Calculated properties

K2PbSnGeS4 in Cm, monoclinic; DFT-r2SCAN; threshold energy for strong absorption (10 per micrometer): 1.660 eV; optical reflectivity at a wavelength of 589 nm: 27.37 %; optical constant n at 589 nm: 2.998; optical extinction coefficient at a wavelength of 589 nm: 0.725; optical constant n at 193 nm: 1.211; optical extinction coefficient at a wavelength of 193 nm: 1.870
Pd2S3 in R-3m, rhombohedral; rVV10; bulk modulus: 74 GPa
AuIn5S4Se4 in P-42m; DFT-PBEsol; formation energy: -0.45 eV atom⁻¹
Ba3La6CoIr2 in P-31m, trigonal; DFT-r2SCAN; volumetric mass density: 5.939 g cm⁻³; mean nearest-neighbor separation: 3.171 Å; lattice parameter a: 7.358 Å; unit cell dimension c: 10.07 Å; ⟨d⟩ from the Ir site to its 6 NNs: 2.878 Å
Ga6PAs5 in Cm, monoclinic, (010) in-plane biaxial strain of -1%; DFT-r2SCAN; d_max from P to its first coordination shell: 2.370 Å; strain along the (010) plane normal: 0.553 %
HgIn2O4 in Fd-3m, cubic; DFT-PBEsol; average volume per atom: 14.2 Å³ per atom
MnFe3N4 in Pc, monoclinic; MACE-MPA-0 (machine-learned potential); average volume per atom: 9.5 Å³ per atom
monoclinic tetrathiafulvalene (C6H4S4), pressurized to 1 GPa; PET-MAD-S 1.6+D3(BJ) (machine-learned potential); average volume per atom: 12.4 Å³ per atom; vs experimental value: C6H4S4 (P21/c) at ambient pressure: volume = 14.38 Å³/atom (290 K, diffraction)
HfVNb2N2 in Amm2, orthorhombic; MACE-MPA-0 (machine-learned potential); formation energy: -0.93 eV atom⁻¹
CaLaSe2 in P4/mmm, tetragonal; DFT (LDA); single-crystal elastic constant C13: 17.99 GPa; single-crystal elastic constant C33: 174.8 GPa; single-crystal elastic constant C44: 24.32 GPa; Poisson's ratio νH in the Hill approximation: 0.261; longitudinal sound speed in the polycrystalline material: 4.791 km s⁻¹; vt (polycrystal): 2.724 km s⁻¹
V4Al in Fmmm, orthorhombic; DFT-PBEsol; average volume per atom: 13.3 Å³ per atom
MgCuO2 in Cmme, orthorhombic; MACE-MPA-0 (machine-learned potential); average volume per atom: 9.8 Å³ per atom
MnPd4Cu3Ni in Fmm2, orthorhombic; DFT-PBEsol; lattice parameter a: 3.767 Å; b lattice parameter: 11.13 Å; unit cell dimension c: 11.08 Å; volumetric mass density: 10.44 g cm⁻³; mean nearest-neighbor separation: 2.547 Å; shortest bond length from Pd to its first coordination sphere: 2.518 Å
InSc3N4 in Imm2, on the lattice of GaSc3N4; revTPSS; directionally averaged hole effective mass (harmonic mean): 0.485 m_e
ordered Cd0.8Zn0.2S in I-4m2, tetragonal; Stillinger-Weber (force field); average volume per atom: 23.7 Å³ per atom
MgAu2CoC in P4/mmm, tetragonal, in the unit cell of MgRh2CoC; DFT (LDA); DOS near EF (about ±0.2 eV): 0.616 states/eV per atom; maximum atom-resolved spin moment: 0.000 μB
ordered In0.5Al1.5S0.5Te2.5 in Cm, monoclinic; BEEF-vdW; effective mass of electrons: 0.43 m_e
Mo2GaC MAX phase in P63/mmc, hexagonal; DFT-r2SCAN; lattice parameter a: 3.063 Å; unit cell dimension c: 13.07 Å; volumetric mass density: 8.556 g cm⁻³; mean nearest-neighbor separation: 2.275 Å; shortest bond length from Ga to its first coordination sphere: 2.749 Å; d_max from Ga to its first coordination shell: 3.063 Å; vs experimental value: a = 3.01, c = 13.18 Å (MAX phase), density = 8.79 g/cm³ (theoretical density from lattice parameters)
Sc2YSe in R3m, rhombohedral; DFT-r2SCAN; DOS near EF (about ±0.2 eV): 0.997 states/eV per atom; mean Fermi speed: 1.761 10⁵ m/s
NdCN2F in Cmcm; SevenNet-0 (machine-learned potential); lowest zone-center optical phonon frequency (negative if imaginary): 84.95 1/cm
Cr2FeGaN in P4/mmm, +2.4% biaxial strain in the (001) plane; DFT (LDA); ΔE vs. the undeformed cell: 20.72 meV/atom; average in-plane stress (σxx + σyy)/2 (tensile > 0): 12.64 GPa
B2 AgSc, (001) in-plane biaxial strain of +0.5%; DFT-PBEsol; DOS near EF (about ±0.2 eV): 0.860 states/eV per atom; mean Fermi speed: 4.332 10⁵ m/s; ΔE vs. the undeformed cell: 0.086 meV/atom; average in-plane stress (σxx + σyy)/2 (tensile > 0): 0.298 GPa
YFeIn in C2/m, monoclinic, pressurized to 4 GPa; DFT-HSE06 (remark: doubtful: it relaxed to a cell whose proportions differ from the given one's by over 8%); DOS near EF (about ±0.2 eV): 0.408 states/eV per atom; spin polarization near the Fermi level: 3.18 %; maximum atom-resolved spin moment: 2.873 μB
Ti2Mn3Au in P63/mmc; DFT-r2SCAN; average volume per atom: 13.6 Å³ per atom
Cr2Mn3Al in P4/mmm, at 7.5 GPa; DFT-r2SCAN; DOS near EF (about ±0.2 eV): 0.503 states/eV per atom
HfNi7 in P-6m2, hexagonal; SCAN (remark: doubtful: it includes the strain energy of another functional's geometry); formation energy: -0.14 eV atom⁻¹
Pt2CuZn in Cmmm, orthorhombic; DFT-PBEsol; lowest zone-center optical phonon frequency (negative if imaginary): 33.98 1/cm
brookite (TiO2); DFT-HSE06; calculated direct band gap: 3.795 eV; vs experimental value: band gap = 3.0 eV (brookite)
ordered Ba0.5Sr0.5Al2S4 in C222, orthorhombic, (100) in-plane biaxial strain of -1%; SG4; average volume per atom: 23.3 Å³ per atom
CaMgCu2Sb2 in P-3m1, trigonal; DFT-r2SCAN; volumetric mass density: 5.706 g cm⁻³; mean nearest-neighbor separation: 2.748 Å; lattice parameter a: 4.392 Å; unit cell dimension c: 7.577 Å; ⟨d⟩ from the Sb site to its 3 NNs: 2.626 Å
CoPtCu5 in Cm, -1% biaxial strain in the (001) plane; vdW-DF-cx; DOS near EF (about ±0.2 eV): 0.713 states/eV per atom; spin polarization near the Fermi level: -52.12 %; maximum atom-resolved spin moment: 1.493 μB
coesite (SiO2), (010) in-plane biaxial strain of -0.8%; DFT-HSE06; d_max from Si to its first coordination shell: 1.621 Å; strain along the (010) plane normal: 0.379 %